DFT results

InAl2N3 (space group P63mc), C substituting for N (next to 1 Al and 3 In), 1 in 18 by PBEsol → theoretical width of the largest electronic gap close to E_F 0.878 eV, theoretical E_gap (HOMO-LUMO) 0.000 eV
ordered Sc₀.₅Ga₀.₅N (space group R3̄m, no. 166) by r2SCAN → theoretical width of the largest electronic gap close to E_F 1.848 eV, theoretical E_gap (HOMO-LUMO) 1.848 eV
ordered HfS₀.₅Se₁.₅ (space group P3m1, no. 156), As-for-S substitution (As_{S}), 1 in every 4 substituted by HSE06 → theoretical width of the largest electronic gap close to E_F 0.416 eV, theoretical E_gap (HOMO-LUMO) 0.000 eV [experiment: undoped HfS0.5Se1.5 (alloy, P-3m1): band gap = 1.35 eV (300 K, optical absorption edge)]
AsGeSe, nanosheet by PBE+D3(BJ) → theoretical width of the largest electronic gap close to E_F 1.954 eV, theoretical E_gap (HOMO-LUMO) 1.954 eV